Measurements on unstrained Sb2Te3 (rhombohedral, R-3m) find a highest zone-centre phonon of 165 cm⁻¹ (Raman spectroscopy). Calculations on rhombohedral antimony(III) telluride (uniaxially strained by +1.6% along [1-100]) with r²SCAN+D3(BJ) (remark: without LO-TO splitting) yield a highest zone-center phonon of 171 cm-1.
Calculations on SrSnS2 (R-3m) (on the lattice of SrPbS2) with PBEsol (remark: without LO-TO splitting) yield a highest zone-center phonon of 232 cm-1.
Calculations on CsRb2ReO4 (cesium rubidium rhenium oxide) (I-4) with PBEsol (remark: without LO-TO splitting) yield a highest zone-center phonon of 847 cm-1.
With PBEsol, we obtain for Y2NBi (P4/nmm) ((110) in-plane biaxial strain of +2%) (remark: without LO-TO splitting) a highest zone-center phonon of 491 cm-1.
Calculations on TaV3Si2C2 (P3m1) with MACE-MPA-0 (machine-learned potential) (remark: without LO-TO splitting) yield a highest zone-center phonon of 517 cm-1.
Calculations on the Mn-Rh-Al compound MnRh2Al3 (P4/mmm) with MACE-MPA-0 (machine-learned potential) (remark: without LO-TO splitting) yield a highest zone-center phonon of 334 cm-1.
Calculations on ordered Ba0.25Ca0.75Te (Cmmm) with r2SCAN (remark: without LO-TO splitting) yield a highest zone-center phonon of 201 cm-1.
Calculations on the Ti-V-Zn compound TiVZn4 (F-43m) with MACE-MPA-0 (machine-learned potential) (remark: not the ground state; without LO-TO splitting) yield a highest zone-center phonon of 319 cm-1.